Computed values

Within r²SCAN, NbCoGe (F-43m) is found to have a ΔE_f of -0.51 eV/atom.
Within r2SCAN+rVV10, TlCuRhBr6 (No. 5) is found to have a ΔE_f of -0.54 eV/atom.
Fe7Co (No. 12) was studied in r²SCAN, where its ΔE_f equals -0.06 eV/atom.
Within r²SCAN, Ba2Ir2Sn2B (No. 12) is found to have a ΔE_f of -0.64 eV/atom.
HfZrRuIr (No. 216) was studied in r²SCAN, where its ΔE_f equals -0.84 eV/atom.
Ca(OH)2 (P21/c) was studied in r²SCAN, where its ΔE_f equals -2.00 eV/atom. Experimentally, Ca(OH)2 (P-3m1) has a formation enthalpy of -986.1 kJ/mol (298.15 K, assessed experimental reference value).
FrNi(SeO4)2 (P-1) was studied in r2SCAN+U, where its ΔE_f equals -1.02 eV/atom.
Mn2Co2GeSi (No. 26) was studied in r²SCAN, where its ΔE_f equals -0.34 eV/atom.